First-principles data

When 4H-Ge (P63/mmc) is calculated with GGA-PBE, the cell volume per atom is 24 Å3/atom. As measured, Ge (Fd-3m) has a volume of 22.63 Å³/atom (298 K, diffraction).
When a neutral C monovacancy (site 1 of 3) in rhombohedral tetratantalum hafnium pentacarbide (HfTa4C5) (R-3m) (supercell of 40 atoms) is calculated with r²SCAN, the DOS within ~0.4 eV of E_F is 0.296 states/eV per atom.